DFT results

With r²SCAN+U, we obtain for NiAlTaO6 (space group Pnn2) a crystallographic density Dx of 6.55 g/cm³ and an energy relative to competing phases of 123 meV atom⁻¹.

With r²SCAN+U+rVV10, we obtain for Mn7SF12 (space group P1, No. 1) a net magnetization per magnetic atom after relaxation of the spin directions of 0.71 μB.

In experiments on CrB2 (P6/mmm), the volume is 7.82 Å³/atom (diffraction). Calculations on CrB2 (space group I41/amd) with r2SCAN meta-GGA yield a volume per atom of 8 Å³ per atom.

Calculations on Mg3Hf2Ta2O2N6H2 (space group R-3m, No. 166) (plane: (0 0 1), along: 1 0 0) with DFT (PBEsol) yield a τ_ideal of 1.1 GPa and a shear strain corresponding to the ideal shear strength of 2 %.

With r2SCAN meta-GGA, we obtain for MnFeGa2 (space group Pmmm, No. 47) a largest atom-resolved magnetic moment of 3.36 μB, a magnetization of 0.00 T, a Fermi-level spin polarization magnitude of 0.00 % and an energetic preference for ferromagnetism over the lowest-lying alternative ordering of -73 meV per magnetic atom.

With HSE06 hybrid DFT, we obtain for In3As4F9 (space group R-3m) a calculated direct band gap of 0.74 eV and a calculated energy gap including spin-orbit interaction of 0.65 eV.

Calculations on Th2PaGa2P2 (space group R-3m) with r2SCAN meta-GGA yield a formation enthalpy of -1.2 eV per atom.

With r²SCAN+U, we obtain for Cu2ZnO3 (space group I-4m2) a crystallographic density Dx of 5.97 g/cm³ and an energy relative to competing phases of 37 meV atom⁻¹.

When AlAsO4 (P3121) is measured, the bulk modulus is 36 GPa (trigonal). Calculations on aluminium arsenate (space group P3121, No. 152) with r2SCAN meta-GGA yield a compression modulus of 35 GPa.

Calculations on Mn5TaW2O12 (space group P1, No. 1) with r²SCAN+U yield a volume per atom of 11 Å³ per atom.

With r²SCAN+rVV10, we obtain for MgZn2Te3 (space group P31) a volume per atom of 30 Å³ per atom.

Calculations on the (20-21) surface of LaCoNiIr3 (space group P-6m2, No. 187) with r2SCAN meta-GGA yield a γ_surf of 2.1 J m-2.

With HSE06, with r²SCAN's spin-orbit correction, we obtain for ordered Mg0.5Zn0.5GeAs1.5P0.5 (space group P1, No. 1) (light: sun, lifetime: 1, gap: HSE06, bands: semilocal) a calculated bandgap of the PV cell absorber of 1.42 eV.

With HSE06 hybrid DFT, we obtain for thallium triborate (space group P212121, No. 19) a calculated direct band gap of 5.56 eV.

Calculations on 1T-iron ditelluride with r²SCAN+rVV10 yield a magnetic moment of 0.0 μB per atom.

Calculations on Cu3Si2Bi3 (space group Pm, No. 6) with r²SCAN+rVV10 yield a formation enthalpy of 0.1 eV per atom.